GGA-PBEsol run on NiAu2In (space group P4/mmm) finished: ρ(300 K) = 16.3 μΩ-cm
GGA-PBEsol run on Li2CdIn (space group F-43m), at the lattice parameters of Li2IrIn finished: ρ(300 K) = 5.2 μΩ-cm
GGA-PBEsol run on NbRhPtZn (space group I-4m2) finished: ρ(300 K) = 24.5 μΩ-cm
GGA-PBEsol run on SrSnC (space group P4/nmm) finished: ρ(300 K) = 36.7 μΩ-cm
r²SCAN run on NbTi3Si2Ge2 (space group Pm) finished: ρ(300 K) = 35.9 μΩ-cm
GGA-PBEsol run on NbAuIn2 (space group P4/mmm), at the lattice parameters of NbCuIn2 finished: ρ(300 K) = 10.0 μΩ-cm
r²SCAN run on Ta3TiV2N6 (space group P-6) finished: ρ(300 K) = 25.8 μΩ-cm
r²SCAN run on CaPt3B (space group P4mm), at the lattice parameters of LaPt3B finished: ρ(300 K) = 18.0 μΩ-cm
r²SCAN run on Ti3Ru4Al (space group R-3m) finished: ρ(300 K) = 15.4 μΩ-cm
GGA-PBEsol run on CaPd2Ge2 (space group I4/mmm) finished: ρ(300 K) = 23.6 μΩ-cm
GGA-PBEsol run on Mo4CuGa (space group I422) finished: ρ(300 K) = 80.5 μΩ-cm
r²SCAN run on V3B4 (space group Immm), at the lattice parameters of Ti3B4 finished: ρ(300 K) = 21.3 μΩ-cm
r²SCAN run on Pd2Ni2GeSi (space group P4mm) finished: ρ(300 K) = 10.8 μΩ-cm
r²SCAN run on ZrRu2Sb (space group P4/mmm) finished: ρ(300 K) = 58.5 μΩ-cm
r²SCAN run on Hf2S (space group P63/mmc) finished: ρ(300 K) = 44.8 μΩ-cm
r²SCAN run on AlB2-type TiB2 (space group P6/mmm) (remark: doubtful: two programs disagree under PBEsol) finished: ρ(300 K) = 6.7 μΩ-cm; vs lab value: resistivity = 7.4 μΩ cm (polycrystal, 99% dense, 298 K, four-point ac impedance)
GGA-PBEsol run on Sc2Zn3Ge (space group R-3m) finished: ρ(300 K) = 27.4 μΩ-cm
r²SCAN run on Ti4RuPd (space group P4/mmm) finished: ρ(300 K) = 21.3 μΩ-cm
r²SCAN run on WPtAu (space group I4mm), at the lattice parameters of WPtNi finished: ρ(300 K) = 8.5 μΩ-cm
r²SCAN run on ZrNi2Cu3 (space group P6/mmm) finished: ρ(300 K) = 13.7 μΩ-cm
r²SCAN run on Y3Mg2In (space group P4/mmm) finished: ρ(300 K) = 40.9 μΩ-cm
GGA-PBEsol run on Ba2Ag (space group I4/mmm) finished: ρ(300 K) = 38.9 μΩ-cm
r²SCAN run on MoPtNi2 (space group I4/mmm) finished: ρ(300 K) = 17.6 μΩ-cm
r²SCAN run on ScRhGaAl4 (space group P4/mmm) finished: ρ(300 K) = 13.3 μΩ-cm
r²SCAN run on SrNiCuSi (space group P-6m2) finished: ρ(300 K) = 13.2 μΩ-cm
GGA-PBEsol run on Zr2Nb2CB3 (space group Cmmm) finished: ρ(300 K) = 8.3 μΩ-cm
GGA-PBEsol run on NbWAl (space group I4mm), on the lattice of VWAl finished: ρ(300 K) = 35.6 μΩ-cm
GGA-PBEsol run on Co3NiSi8 (space group Pm-3m), +4.5% biaxial strain in the (110) plane, other dimensions held finished: ρ(300 K) = 15.3 μΩ-cm
r²SCAN run on Cu6InSn (space group Fm-3m) finished: ρ(300 K) = 6.0 μΩ-cm
r²SCAN run on TiAgCu4 (space group F-43m) finished: ρ(300 K) = 55.2 μΩ-cm
GGA-PBEsol run on Y3Ru2Zn (space group P4/mmm) finished: ρ(300 K) = 17.0 μΩ-cm
r²SCAN run on Hf2TaN2 (space group R3m) finished: ρ(300 K) = 61.1 μΩ-cm